DFT results

Crystal, Symmetry, System, experiment, Functional, Remark, Result
orthorhombic Cs₂Pb₂Br₅I, #65, (010) plane strained biaxially by +1.6%, -, DFT (PBEsol), -, volume per atom 43 Å³ per atom
orthorhombic Ag₂InSn, #65, (010) plane strained biaxially by -1%, -, r2SCAN+rVV10, doubtful, "near-Fermi-level density of states (DOS, window half-width ≈ 0.2 eV) 0.268 states/eV per atom"
monoclinic In₅Al₂N₇, #5, -, -, rev-vdW-DF2, -, average electron effective mass 0.08 mₑ
rhombohedral HfZrCN, #160, -, -, DFT (PBEsol), -, volume per atom 12 Å³ per atom
orthorhombic lead dibromide, #64, -, PbBr2 (Pnma): volume 30.34 Å³/atom (diffraction), r2SCAN+rVV10, doubtful: a label or description may not fit the structure that was computed, volume per atom 36 Å³ per atom
Pb2HfTiO6, P4/mmm, -, -, DFT (PBE), -, volume per atom 13 Å³ per atom
GaInP2, P3m1, -, "GaInP2 (alloy, F-43m): band gap 1.9 eV (295 K)", PBE0, -, theoretical band-gap energy 2.3 eV
trigonal GeSi₅, #156, -, -, HSE06@PBE, -, theoretical smallest direct gap 2.127 eV
CuAu-ordered InGaSb₂, -, -, -, WC, -, volume per atom 32 Å³ per atom
rhombohedral Cd₂Zn₃S₄Se, #160, -, -, HSEsol, -, theoretical smallest direct gap 2.205 eV
GeSi4, R3m, -, -, DFT (r2SCAN), -, theoretical smallest direct gap 1.619 eV
LiInTe2, P3m1, +2.25% biaxial strain in the (0001) plane, -, DFT (PBEsol), -, frequency of the lowest Γ-point optical mode (negative values denote imaginary frequencies) 32.14 cm⁻¹
HfTiSi2, Pmc21, -, -, DFT (PBE), -, theoretical band-gap energy 0.0 eV
tetragonal Mn₆ZnGaC₂, #123, -, -, MACE-MPA-0 (machine-learned potential), -, polycrystalline shear modulus in the Voigt-Reuss-Hill approximation 85.99 GPa; isotropic Young's modulus in the Voigt–Reuss–Hill (VRH) scheme 218.2 GPa; second-order elastic constant C11 275.0 GPa; second-order elastic constant C12 98.59 GPa; second-order elastic constant C13 97.63 GPa; second-order elastic constant C33 275.7 GPa
tetragonal WTiO₄, #113, (001) plane strained biaxially by +3%, -, DFT (PBEsol), -, theoretical band-gap energy 0.0 eV
monoclinic Sn₅Ge₃O₈, #8, -, -, DFT (LDA), doubtful: it includes the strain energy of another functional's geometry, E_f -1.3 eV atom⁻¹
HfPtS2Se2, Pm, -, -, SevenNet-0+D3(BJ) (machine-learned potential), without LO-TO splitting, ω_max(Γ) 297 cm⁻¹
orthorhombic TaCoAl, #65, -, -, MACE-MPA-0 (machine-learned potential), -, volume per atom 14 Å³ per atom
cubic Pb₂SnTiO₆, #225, -, -, DFT (PBE), -, ΔE (vs. P4/mmm phase) -12.15 meV per atom
monoclinic ZrHfO₄, #5, -, -, SevenNet-0 (machine-learned potential), -, E_f -3.2 eV atom⁻¹
L12 TiPd₃, -, -, -, DFT (PBEsol), -, mean carrier speed at the Fermi energy 2.515 10⁵ m/s; polycrystalline shear modulus in the Voigt-Reuss-Hill approximation 102.3 GPa; isotropic Young's modulus in the Voigt–Reuss–Hill (VRH) scheme 263.9 GPa; second-order elastic constant C11 307.3 GPa; second-order elastic constant C12 159.2 GPa; second-order elastic constant C44 127.1 GPa
Al4As3Sb, Cm, -, -, PET-OMAD-S (machine-learned potential), -, polycrystalline shear modulus in the Voigt-Reuss-Hill approximation 34.03 GPa; isotropic Young's modulus in the Voigt–Reuss–Hill (VRH) scheme 86.33 GPa
ZrGeO4, P-4m2, on the lattice of ZrTiO4, -, r2SCANh, -, theoretical band-gap energy 1.9 eV
trigonal AgNiAl₃, #156, -, -, DFT (PBE), -, density 5.199 g/cm³; mean nearest-neighbour distance 2.494 Å; unit-cell parameter a 4.210 Å; unit-cell parameter c 5.152 Å; mean Ag-site bond distance (CN = 11) 2.732 Å
rhombohedral InGa₄Al₃Sb₈, #160, -, -, PET-MAD-S 1.6 (machine-learned potential), -, E_f -0.2 eV atom⁻¹
chromium(III) bromide, -, "2D sheet, biaxial strain ε_∥ = +1.5%", -, DFT (PBE), -, maximum local spin moment 2.787 Bohr magnetons; total energy per atom referenced to zero strain 1.972 meV per atom; average in-plane stress (tensile positive) 0.566 N/m
VNbC2, Fd-3m, -, -, DFT (r2SCAN), -, volume per atom 10 Å³ per atom
double perovskite cesium sodium yttrium chloride, -, -, volume 30.97 Å³/atom (diffraction), DFT (PBEsol), -, volume per atom 30 Å³ per atom
trigonal BiSbTe₃, #156, under uniaxial strain of +4.5% in the [112̄0] direction, -, rev-vdW-DF2, -, theoretical band-gap energy 0.0 eV
monoclinic RuCo₂Cu, #8, (100) plane strained biaxially by +1.5%, -, DFT (PBEsol), -, magnetic moment 0.9 Bohr magnetons per atom
monoclinic Ga₅AlP₆, #6, (001) plane strained biaxially by +3%, -, GFN1-xTB (tight binding), -, total energy per atom referenced to zero strain 17.57 meV per atom; average of the two in-plane principal stresses (tension taken as positive) 4.008 GPa
orthorhombic YFeCu, #74, (001) plane strained biaxially by -1%, -, DFT (PBE), -, volume per atom 16 Å³ per atom